First-principles data

Task: estimate the optB88-vdW result for ordered WSe1.5Te0.5 in P3m1 (-3% [11-20] uniaxial strain).
Answer: calculated band gap 0.90 eV

Q: What does PBE0@PBE give for Ga4SbP3As2 in Cm?
A: The calculated band gap is 1.12 eV.

Q: What does PBEsol give for β-Fe2PO5 in I41/amd?
A: The calculated band gap is 0.00 eV.

Task: estimate the r2SCAN result for Ni3Sn-type Mg0.75Cd0.25.
Answer: calculated band gap 0.00 eV

Task: estimate the PBE0@PBE result for ordered Zn0.8Hg0.2Te in Imm2.
Answer: calculated band gap 1.99 eV

Q: What does r2SCAN+rVV10 give for ordered Sc0.5In0.5N in R-3m?
A: The calculated band gap is 1.43 eV.

Q: What does LDA give for HfSeS in P-3m1 (remark: doubtful: the gap is so narrow that the bands may be crossed or inverted)?
A: The calculated band gap is 0.08 eV.

Task: estimate the HSE06+D3(BJ)-ATM result for wurtzite indium(III) nitride in P63mc.
Answer: calculated band gap 0.55 eV
In experiments on it, the band gap is 0.69 eV (wurtzite, 0 K).

Task: estimate the HSE06 result for Ba2ZrTiO6 in P4/mmm.
Answer: calculated band gap 3.26 eV
As measured, Ba2ZrTiO6 (alloy, Pm-3m) has a band gap of 3.3 eV (diffuse reflectance).

Task: estimate the PBEsol result for ordered Ge2.5Si0.5N4 in F-43m (+3% biaxial strain parallel to (111)).
Answer: calculated band gap 1.29 eV

Task: estimate the HSE06@PBE result for SnSiO4 in Pmmm (at 5 GPa).
Answer: calculated band gap 3.57 eV

Task: estimate the PBE+D3(BJ) result for Hf2TiS6 in P-3m1 (+0.8% biaxial strain parallel to (0001)).
Answer: calculated band gap 0.28 eV

Q: What does LDA (VWN) give for CoAg in P-6m2?
A: The calculated band gap is 0.00 eV.

Q: What does GW (G₀W₀@PBE) give for CsSbP2O8 in P-3?
A: The calculated band gap is 5.99 eV.

Task: estimate the rSCAN result for K2PdC2 in P-3m1 (+1.2% [0001] uniaxial strain).
Answer: calculated band gap 1.63 eV
Measurements on K2PdC2 (P-3m1) find an optical gap of 2.55 eV (at the absorption edge's inflection point, at an unstated temperature, by diffuse reflectance, on a powder).

Task: estimate the GW (G₀W₀@PBE) result for zinc-blende Si0.5Ge0.5.
Answer: calculated band gap 1.01 eV
Experiment gives Si0.5Ge0.5 (alloy, amorphous) an optical gap of 1.43 eV (film, hydrogenated a-Si,Ge:H, about 50 at.% Ge, magnetron sputtered, Tauc plot).

Task: estimate the HSE06@PBE result for AsSi2TaO8 in I-4m2.
Answer: calculated band gap 3.65 eV

Q: What does PBE give for Rb6SbPTe8 in Amm2?
A: The calculated band gap is 0.43 eV.

Task: estimate the HSE06@PBE result for gallium(III) phosphide (GaP) in R-3m.
Answer: calculated band gap 1.44 eV
When GaP (phase not stated) is measured, the band gap is 2.3 eV (indirect, approximate).

Task: estimate the HSE06@PBE result for LaZnPO in P4/nmm (+1% biaxial strain in (100), no Poisson relaxation).
Answer: calculated band gap 1.46 eV
In experiments on unstrained LaZnPO (P4/nmm), the band gap is 1.5 eV (approximate).

Task: estimate the PBEsol result for LiCl in Fm-3m (on the lattice of LiBr).
Answer: calculated band gap 5.33 eV
In experiments on unstrained LiCl (Fm-3m), the band gap is 9.4 eV.

Q: What does PBE give for AgCuSn in I4/mmm (+1.2% [110] uniaxial strain)?
A: The calculated band gap is 0.00 eV.

Task: estimate the PBEsol result for MgCu4O5 in R-3m.
Answer: calculated band gap 0.00 eV

Q: What does PBEsol give for InGaAlP3 in P3m1 (+1% biaxial strain in the (10-10) plane)?
A: The calculated band gap is 1.08 eV.

Q: What does revPBE give for Cr6SiAs in Pm-3 (remark: doubtful)?
A: The calculated band gap is 0.00 eV.

Q: What does HSEsol give for LuScSi2O7 in C2 (+1.8% [010]/[001] shear strain)?
A: The calculated band gap is 6.62 eV.

Q: What does mBJ give for PbBi2RuO6 in R32 (at 6 GPa)?
A: The calculated band gap is 1.16 eV.

Task: estimate the optB86b-vdW result for Cu2In in P63/mmc (constrained to the Au2In lattice).
Answer: calculated band gap 0.00 eV

Q: What does HSE06@PBE give for disodium tellurite (Na2TeO3) in Pma2?
A: The calculated band gap is 3.62 eV.

Task: estimate the r2SCAN+rVV10 result for Ga2SiTe in P3m1 (+2% biaxial strain parallel to (0001)).
Answer: calculated band gap 0.00 eV

Q: What does PBE give for Ba3Sr3Ge2S2 in P-4m2?
A: The calculated band gap is 0.00 eV.

Q: What does HSE06 give for ScNbP2Cl2 in Pm?
A: The calculated band gap is 0.00 eV.